Calculated properties

tetragonal ordered PbS0.2Te0.8 [I4/mmm, #139]
functional: PET-MAD-S 1.6 (machine-learned potential)
volume: 33.5 A^3/atom

orthorhombic Co2NiAgAl4 [Pmmm, #47], uniaxial strain ε = -1% along [100]
functional: DFT (PBEsol)
volume: 12.5 A^3/atom

monoclinic ordered Si0.125Ge0.875 [Cm, #8]
functional: r2SCAN meta-GGA
volume: 22.4 A^3/atom

orthorhombic GeSi2 [Imm2, #44]
functional: DFT-LDA
volume: 20.5 A^3/atom

Bi2TiAlO6 [Amm2], +2% uniaxial strain along [010]
functional: DFT (PBEsol)
volume: 11.9 A^3/atom

cubic Bi [Fm-3m, #225]
functional: PET-OMat-S (machine-learned potential)
volume: 31.2 A^3/atom
lab value: Bi (R-3m): volume = 35.39 Å³/atom (diffraction)

rhombohedral Cs2HF [R-3m, #166], uniaxial strain ε = -1.2% along [0001]
functional: PET-OMAD-S+D3(BJ) (machine-learned potential)
volume: 26.6 A^3/atom

tetragonal Cd4SSeTe2 [P-42m, #111]
functional: r2SCAN meta-GGA
volume: 31.0 A^3/atom